Simulation summary

Crystal & Space group & Method & Result & experiment \\
\hline
Ti$_2$WC$_3$ & C2/m, #12 & r²SCAN & rigidity modulus 220 GPa; elastic modulus (E) 533 GPa; Poisson ratio 0.21; density ρ 8.62 g cm⁻³; hydrostatic bulk modulus 306 GPa; universal anisotropy index A^U 0.09 & - \\
ZnSnSb2 & I-42d & r²SCAN+rVV10 & B$_0$ 50 GPa & bulk modulus 52.6 GPa (polycrystal, from pulse-echo speeds of sound extrapolated to zero porosity) \\
NH4BPO4F & P213 & r²SCAN & formation enthalpy -1.73 eV/atom & - \\
Na$_2$TlMnCl$_8$ & P$\bar{1}$, #2 & r²SCAN+U+rVV10 & electron density-of-states effective mass 9.2 m₀; N$_C$ (300 K) 7e+20 cm^-3; energy separation to the next conduction band of the same spin 1.08 eV; exchange splitting between the conduction band minima of the two spin channels 1.02 eV; effective mass (holes) 4.4 m₀; density of states effective mass of holes 4.1 m₀ & - \\